nickel zinc boride Ni3ZnB2 (C2/m)
functional: DFT (r2SCAN)
elastic shear modulus: 94 GPa
modulus of elasticity in tension: 247 GPa

CuSiO3 (Pmma)
functional: G₀W₀@HSE06
minimum direct quasiparticle gap within a single spin channel (G_0W_0, HSE06 starting point): 6.67 eV
energy separation between spin-up and spin-down conduction band minima from one-shot GW on HSE06: 0.00 eV
QP energy gap Eg from HSE06-based G0W0: 6.28 eV
VBM exchange splitting ΔEex (G₀W₀/HSE06): 0.00 eV
experiment: CuSiO3 (dehydrated dioptase, R-3): band gap = 3.52 eV (powder, 300 K, UV-VIS reflectance)

nickel osmium oxide NiOsO4 (Cmmm)
functional: DFT (r2SCAN)
bulk modulus B0: 198 GPa

LiHP2O6 (C2/c)
functional: the RPA on the volume (on r2SCAN's orbitals)
V_RPA: 11.58 Å³/atom